titanium tungsten oxide TiWO5 (C2/m, No. 12) by r2SCAN meta-GGA -> formation energy from the elements -2.68 eV per atom
BONH2 (P2_1, No. 4) by HSE06+D3 -> formation energy from the elements -1.19 eV per atom
CdI2-type zirconium(IV) telluride by r2SCAN+D4 -> formation energy from the elements -1.06 eV per atom [experiment: formation enthalpy -294.1 kJ/mol (powder, 298.15 K, fluorine combustion calorimetry)]
SrMnO3 (Pm-3m) by HSE06 hybrid DFT -> formation energy from the elements -2.26 eV per atom
potassium sodium phosphide KNa2P9 (P1, No. 1) by HSE06 hybrid DFT -> formation energy from the elements -0.34 eV per atom
ThP (thorium monophosphide) (P6_3/mmc, No. 194), NM calculation by r2SCAN meta-GGA -> formation energy from the elements -1.48 eV per atom [experiment: ThP (Fm-3m): formation enthalpy -361.3 kJ/mol, or -1.872 eV/atom (298 K, relative to white phosphorus)]
Heusler Rh2MnSn (Fm-3m, No. 225) by r2SCAN meta-GGA -> formation energy from the elements -0.56 eV per atom
RaZrO3 (Pm-3m) by r2SCAN meta-GGA -> formation energy from the elements -3.52 eV per atom
Be3SiP2Se2 (P-4m2) by r2SCAN meta-GGA -> formation energy from the elements -0.69 eV per atom
Sr2AlSn3 intermetallic (P3m1, No. 156) by r2SCAN meta-GGA -> formation energy from the elements -0.53 eV per atom
Mg3CdTe4 (Pmn21) by HSE06 hybrid DFT -> formation energy from the elements -0.93 eV per atom
potassium neodymium indium telluride K3Nd4InTe8 (R-3m, No. 166) by r2SCAN+rVV10 -> formation energy from the elements -1.54 eV per atom